SrNiSnH (P4/nmm), under biaxial strain of +2.4% in the (100) plane | vdW-DF2 | density of electronic states g(E) within roughly 0.2 eV on either side of the Fermi level 0.344 states/eV per atom
CaF2-type cobalt disilicide, under biaxial strain of -1.2% in the (001) plane | r²SCAN | average volume per atom 12.4 A^3/atom; vs observed: unstrained CoSi2 (Fm-3m): volume 12.87 Å³/atom (diffraction)
dipotassium disulfide (P-62m) | PBEsol+D3 (remark: doubtful: it includes the strain energy of another functional's geometry) | formation energy from the elements -1.05 eV/atom; vs observed: formation enthalpy -432 kJ/mol for K2S2 (powder, 298.15 K, National Bureau of Standards selected value from evaluated thermochemical measurements)
ScPb2SbO6 (P4/mmm) | CHGNet 0.3.0 (machine-learned potential) | average volume per atom 13.8 A^3/atom
CdMnSeTe (Cm), +0.75% [100] uniaxial strain | GGA-PBEsol | average volume per atom 28.7 A^3/atom
K4NiCr2O6 (C2/m) | r²SCAN | net spin moment 0.00 μB per atom
WMoS2Se2 (P3m1), pressurized to 1 GPa | GGA-PBE | average electron effective mass 0.52 m_0
CoZnO2 (P3m1) | PET-OMat-S (machine-learned potential) (remark: not the ground state) | bulk modulus 132 GPa
TaNbO5 (Pm), -1% [001] uniaxial strain | MACE-MPA-0 (machine-learned potential) (remark: doubtful) | energy difference ΔE with respect to the unstrained lattice 0.724 meV/atom | σ_uniaxial (tensile > 0) -1.453 GPa
fluorite-type nickel disilicide | GGA-PBEsol | density of electronic states g(E) within roughly 0.2 eV on either side of the Fermi level 0.299 states/eV per atom | mean Fermi speed 6.628 10⁵ m/s
cubic strontium stannate | HSE06@PBE | calculated energy band gap 3.13 eV; vs observed: SrSnO3 (orthorhombic, Pnma): optical gap 3.88 eV (powder, UV-Vis reflectance)
fluorite thorium dioxide, under biaxial strain of +2% in the (001) plane | DFT-LDA | calculated direct band gap 4.293 eV; vs observed: unstrained ThO2 (fluorite (cubic), Fm-3m): band gap 5.4 eV (single crystal, spectroscopic ellipsometry)
MgZn3O4 (Pc) | GGA-PBE | average volume per atom 12.3 A^3/atom
Li2GaAlO4 (C2/m), +1% biaxial strain in the (001) plane | GGA-PBE | longest Al bond length in the first coordination shell 1.962 Å | out-of-plane strain normal to (001) -0.646 %
Hf3SiNb2N6 (P-3m1), +1% [11-20] uniaxial strain | PET-OMat-S (machine-learned potential) | average volume per atom 11.0 A^3/atom
wurtzite InAs (P63mc), +3% biaxial strain in the (0001) plane | GFN1-xTB (tight binding) | average volume per atom 29.1 A^3/atom; vs observed: unstrained InAs (F-43m): volume 27.79 Å³/atom (diffraction)
titanium dioxide-II, under biaxial strain of +2% in the (100) plane | DFT-LDA | cell length a 4.405 Å | b-axis lattice constant 5.555 Å | lattice parameter c 4.951 Å | density 4.379 g/cc | mean distance to the closest neighbouring atom 1.871 Å | shortest bond length from O to its first coordination sphere 1.871 Å; vs observed: TiO2 (Pbcn): a = 4.531, b = 5.501, c = 4.906 Å (powder, on the paper's own axes); unstrained TiO2 (columbite TiO2-II, Pbcn): density 4.33 g/cm³
Na2CO3 (C2/m), +3% biaxial strain in the (001) plane | r²SCAN | energy difference ΔE with respect to the unstrained lattice 7.576 meV/atom | ⟨σ∥⟩ (tension positive) 3.460 GPa
matlockite (PbFCl) (P4/nmm), at 2 GPa | GLLB-SC | reciprocal of the direction-averaged inverse hole effective mass 0.916 m_0
Ga2TeSe (Cm) | HSE06@PBE | calculated energy band gap 1.10 eV; vs observed: GaTe0.5Se0.5 (alloy, monoclinic, C2/m): band gap 1.8 eV (nanostructure, photoluminescence)
InBN2 (R3m) | PET-MAD-S 1.6 (machine-learned potential) (remark: doubtful: the cell is unstable against strain in DFT) | C11 -85.19 GPa | C12 456.4 GPa | C13 122.3 GPa | C33 555.3 GPa | C44 49.54 GPa
Ge2MoCrTe6, freestanding sheet, under an in-plane biaxial strain of +1% | DFT-LDA | electron affinity (EA) 5.13 eV
copper gallium diselenide (I41/amd) | GGA-PBEsol | density 6.797 g/cc | mean distance to the closest neighbouring atom 2.603 Å | cell length a 5.205 Å | lattice parameter c 10.50 Å | shortest Cu nearest-neighbor distance 2.603 Å; vs observed: CuGaSe2 (chalcopyrite, I-42d): density 5.56 g/cm³
Hf2GeSiO8 (Cmm2) | GGA-PBEsol | reciprocal of the direction-averaged inverse hole effective mass 2.113 m_0 | Voigt–Reuss–Hill shear modulus 123.9 GPa | E_VRH 315.0 GPa | Poisson's ratio (Hill) 0.271 | polycrystalline P-wave velocity 7.145 km s⁻¹
RbPb2PBr2 (P-6m2) | RPBE | bulk modulus 25 GPa
SrCaO2 (R-3m) | GGA-PBE | lowest ω_opt(Γ) (< 0 if imaginary) 133.3 cm⁻¹
Na2PtO6 (R-3), at 3 GPa | GGA-PBE (remark: doubtful) | reciprocal of the direction-averaged inverse hole effective mass 2.338 m_0
ScCu3Al2O6 (C2/m) | r²SCAN | average volume per atom 10.8 A^3/atom
BST50 (P4mm), under biaxial strain of +3% in the (001) plane | WC | average electron effective mass 0.59 m_0
BaBiO2Br (I4mm) | GGA-PBEsol | formation energy from the elements -1.92 eV/atom
Nb3WSe8 (Cmmm), at 6 GPa | r²SCAN | average volume per atom 21.8 A^3/atom
PbAl2SnO6 (I-42m) | SevenNet-l3i5 (machine-learned potential) (remark: without LO-TO splitting) | maximum zone-center phonon frequency (no LO-TO splitting) 707 cm⁻¹